Simulation summary

HSE gives WMo3O12 (space group P1, #1) an isotropic aggregate V_S of 2.409 km s⁻¹ and a Debye temperature (elastic) of 332.1 K.
r²SCAN+rVV10+SOC predicts that Na2Pb2S3 (space group C2/m) (+0.75% uniaxial strain along [001]) has a mean atomic volume of 28.0 Å3/atom.
HSEsol gives ZnBeTe2 (space group Pmc21, #26) a calculated band gap E_g of 2.31 eV.
B3PW91 predicts that LiNaCsP (space group R3m, #160) has a calculated band gap E_g of 1.14 eV.
GGA-PBEsol predicts that TiZr4Zn3 (space group P4/mmm) has a ρ(300 K) of 71.3 micro-ohm cm.
DFT-LDA gives AgLiZr (space group P4/nmm, #129) a mean density of states in a window of roughly ±0.2 eV centred on E_F of 0.471 states/eV per atom.
GGA-PBEsol predicts that LaCuIn (space group P63/mmc) has a mean density of states in a window of roughly ±0.2 eV centred on E_F of 0.835 states/eV per atom, a Hill shear modulus of 25.88 GPa, an aggregate Young's modulus Y (VRH) of 67.49 GPa, a C11 of 131.3 GPa, a C12 of 58.72 GPa and a C13 of 47.45 GPa.
HSE06+D3 predicts that Li2TeBr6 (space group R-3) has a maximum phonon frequency at Γ (simulation cell) of 269.7 cm-1.
PET-OMat-S (machine-learned potential) predicts that Sn3CdSe4 (space group P4/mmm, #123) (+4.5% shear deformation between [100] and [001]) has a ΔE vs. the undeformed cell of 2.205 meV/atom and a shear stress of 0.581 GPa.
MS-PBEl gives NbTiHf2N (space group P4/mmm, #123) a mean atomic volume of 16.4 Å3/atom.
r²SCAN gives CaSrO2 (space group P4/mmm, #123) (under an applied pressure of 4 GPa) a minimum optical phonon frequency ω_min at the Γ point (imaginary modes negative) of 155.0 cm-1, a lattice thermal conductivity at 300 K, averaged over x, y and z of 12.49 W/m·K, a lattice thermal conductivity perpendicular to the c axis at 300 K of 13.13 W/m·K, a c-axis component of the lattice thermal conductivity tensor at 300 K of 11.20 W/m·K and an average lattice thermal conductivity of the isotopically pure crystal at 300 K of 12.62 W/m·K.
DFT-LDA gives AlInPd2 (space group P4/mmm, #123) a mean density of states in a window of roughly ±0.2 eV centred on E_F of 0.322 states/eV per atom.
GGA-PBEsol gives Cu4RuTi3 (space group P4/mmm, #123) a magnetic moment per atom of 0.02 μB per atom.
PET-MAD-S 1.6 (machine-learned potential) predicts that Ga2Au2ScLa (space group C2/m, #12) has a mean atomic volume of 21.1 Å3/atom.
SevenNet-0 (machine-learned potential) gives Ti5NbCN5 (space group P3m1) a bulk modulus B_0 of 281 GPa.
PET-OMat-S (machine-learned potential) gives AuBa2As (space group Fm-3m, #225) a mean atomic volume of 32.8 Å3/atom.
GGA-PBEsol predicts that Ni5Al2 (space group R-3m) has a C33 of 389.9 GPa, a C44 of 59.84 GPa, a ν (Hill average) of 0.366, a polycrystalline longitudinal elastic wave velocity v_l of 6.018 km s⁻¹, an isotropic aggregate V_S of 2.767 km s⁻¹ and a Debye temperature (elastic) of 415.9 K.
vdW-DF-C09 gives NbPd2 (space group C2/m) a calculated band gap E_g of 0.00 eV.
BLYP predicts that InK3Cl6 (space group R-3, #148) has a C44 of 6.24 GPa, a ν (Hill average) of 0.298, a polycrystalline longitudinal elastic wave velocity v_l of 3.180 km s⁻¹, an isotropic aggregate V_S of 1.707 km s⁻¹ and a Debye temperature (elastic) of 175.0 K.
r²SCAN+rVV10 predicts that VTi3O6 (space group R3, #146) has a mean atomic volume of 10.2 Å3/atom.
PBEsol+DMFT gives Pd5Fe4 (space group I4/mmm, #139) a largest local d moment surviving at long times in the paramagnet of 2.657 μ_B and a maximum short-time (τ = 0) d-shell moment of 2.852 μ_B.
HSE gives MgAg2SiSe4 (space group I-42m) (+3% uniaxial strain along [001]) a calculated lowest direct bandgap of 1.821 eV, a ΔE vs. the undeformed cell of 2.429 meV/atom and a σ (uniaxial, tension positive) of 1.055 GPa.
r²SCAN+D3(BJ) predicts that SbSeBr (space group P3m1) has a maximum phonon frequency at Γ (simulation cell) of 213.8 cm-1.
r²SCAN50 gives Zn5S2Se2Te (space group R3m, #160) a calculated band gap E_g of 3.70 eV.
PET-OMAD-S (machine-learned potential) gives AgPS (space group Pnma, #62) (+2.4% biaxial strain parallel to (001)) a minimum optical phonon frequency ω_min at the Γ point (imaginary modes negative) of 22.44 cm-1.
PET-OMAD-S (machine-learned potential) gives Ir3PtSi4 (space group P4/mmm) a heat of formation of -0.37 eV/atom.
PET-OMat-S (machine-learned potential) gives Y2Sc3In2N7 (space group R3m) a minimum optical phonon frequency ω_min at the Γ point (imaginary modes negative) of 59.96 cm-1.
GGA-PBEsol predicts that BAl3N2As2 (space group Cm, #8) has a heat of formation of -0.55 eV/atom.
PET-OMAD-S (machine-learned potential) predicts that β-bismuth tetratitanate (uniaxial strain ε = -1% along [010]) has a ΔE vs. the undeformed cell of 0.926 meV/atom and a σ (uniaxial, tension positive) of -2.383 GPa.
r²SCAN+D3(BJ) predicts that stibnite antimony(III) sulfide (space group Pnma, #62) (uniaxial strain ε = +2% along [001]) has a minimum optical phonon frequency ω_min at the Γ point (imaginary modes negative) of 23.96 cm-1.
PET-MAD-S 1.6 (machine-learned potential) predicts that hexagonal diamond elemental silicon (uniaxial strain ε = -0.5% along [0001]) (remark: without LO-TO splitting) has a maximum zone-center phonon frequency (no LO-TO splitting) of 512 cm-1. Measurements on unstrained Si (4-layer polytype, P63/mmc) find a highest zone-centre phonon of 516 cm⁻¹ (powder, Raman at room temperature).
HISS+SOC predicts that Cd3SrO4 (space group Pm-3m, #221) has a calculated lowest direct bandgap of 2.653 eV.